Simulation summary

When Bh CoPt is calculated with DFT (PBEsol), the density of states within about 0.2 eV of the Fermi level is 0.971 states/eV per atom, the mean Fermi velocity is 3.762 10⁵ m/s, the spin polarisation near the Fermi level is -62.38 % and the largest spin moment on one atom is 1.928 μB. Experiment gives CoPt (CuAuI type, P4/mmm) an ordered moment of 1.6 μB (for Co, atomically ordered). When LiSbSn2O6 (R3) is calculated with MACE-MPA-0 (machine-learned potential), the shear modulus (Hill average) is 40.62 GPa, the Young's modulus (Hill average) is 105.3 GPa, the elastic constant C11 is 152.8 GPa, the elastic constant C12 is 88.95 GPa, the elastic constant C13 is 41.42 GPa and the elastic constant C33 is 137.2 GPa. When a two-dimensional crystal of TiSSe (P3m1) (number of layers: 2) is calculated with DFT (PBEsol), the density of states within about 0.2 eV of the Fermi level is 0.247 states/eV per atom. When the (11-20) facet of CuPt-ordered In2AsSb (R3m) (thickness t = 8.9 Å) is calculated with WC, the electron affinity is 3.90 eV. When the (0001) facet of corundum-type indium oxide (thickness t = 4.9 Å) is calculated with r2SCAN meta-GGA, the ionization energy is 5.68 eV. Measurements on In2O3 (Ia-3) find an ionisation energy of 8.15 eV. When magnesium tin nitride (P3m1) is calculated with PBE+D3, the volume is 14.6 Å³/atom. When SnSi3O8 (C2) is calculated with HSE06@PBE, the computed band gap is 5.51 eV. When BiTeCl (P63mc) is calculated with r²SCAN+D3(BJ), the mean electron effective mass is 0.21 m_e. In experiments on BiTeCl (P63mc), the electron mass is 0.2 m_e (doped, in the basal plane, Shubnikov-de Haas oscillations). When LiSbTe2 (R-3m) is calculated with MS2, the computed smallest direct gap is 0.813 eV. We ran MS2 on the (0001) facet of 4H-germanium (13.4 Å thick hydrogen-passivated film) and found that its electron affinity is 4.18 eV. When Sn substituting for Ti in β-TiBr3 (P63/mcm) (1 in 6) is calculated with PBE+D3(BJ), the density of states within about 0.4 eV of the Fermi level is 0.460 states/eV per atom, the net spin moment of the cell is 0.052 μB and the largest spin moment on one atom is 0.081 μB. When zinc-blende indium antimonide (F-43m) is calculated with DFT-LDA, the volume is 33.8 Å³/atom. Measurements on it find a volume of 33.98 Å³/atom (diffraction). We ran DFT (PBE) on the (10-10) facet of α-tantalum hemicarbide (thickness t = 8.1 Å) and found that its computed band gap is 0.00 eV. As measured, bulk Ta2C (P-3m1) has a band gap of 0 eV (a metal, no gap). We ran DFT (PBE) on the (11-20) facet of Si3GeSn2 (P3m1) (6.3 Å thick hydrogen-passivated film) and found that its surface energy relative to the bulk and H2 molecules is 0.207 J/m². When the (110) facet of zinc-blende boron phosphide (F-43m) (thickness t = 8.0 Å) is calculated with SCAN (remark: doubtful: it includes the strain energy of another functional's geometry), the surface energy is 2.16 J/m2. We ran DFT (PBEsol) on the (010) facet of niobium pentoxide (Pmmn) (thickness t = 6.4 Å) and found that its electron affinity is 3.98 eV. Experimentally, Nb2O5 (phase not stated) has an electron affinity of 4.33 eV. We ran DFT (PBEsol) on the neutral cobalt vacancy (6-fold site) in cubic cobalt(II,III) oxide (28-atom simulation cell, O-rich chemical potentials) and found that its formation energy is -0.50 eV. We ran HSE06 hybrid DFT on silver zinc oxide (Ag2ZnO4) (I41/amd) and found that its computed widest gap near the Fermi level is 1.872 eV and its computed gap between filled and empty levels is 1.872 eV. When L12 ZnPt3 (Pm-3m) is calculated with DFT (PBE), the density of states within about 0.2 eV of the Fermi level is 0.985 states/eV per atom and the mean Fermi velocity is 3.791 10⁵ m/s. When a ruthenium atom occupying an iron lattice site in lanthanum iron phosphide (LaFe4P12) (Im-3) (with 25% ruthenium) is calculated with DFT (PBEsol), the density of states within about 0.4 eV of the Fermi level is 0.251 states/eV per atom. We ran MACE-MPA-0+D3(BJ) (machine-learned potential) on Ni substituting for Si in SrSi2 (P4132) (1 in 16) and found that its substitution energy is -0.68 eV. When the (0001) surface of α-quartz SiO2 (P3221) (5.5 Å film) is calculated with r2SCAN meta-GGA, the computed smallest direct gap is 4.319 eV. As measured, bulk SiO2 (P42/mnm) has an optical gap of 8.75 eV (single crystal, 290 K, optical absorption threshold). When the (001) facet of rock-salt aluminum nitride (thickness t = 6.1 Å) is calculated with DFT (PBEsol), the computed smallest direct gap is 3.273 eV. Experiment gives AlN (F-43m) a smallest direct gap of 5.93 eV (film, spectroscopic ellipsometry). We ran PET-OMat-S (machine-learned potential) on the (0001) surface of Li3Ga2 (R-3m) (18.4 Å film) and found that its surface energy is 1.65 J/m2.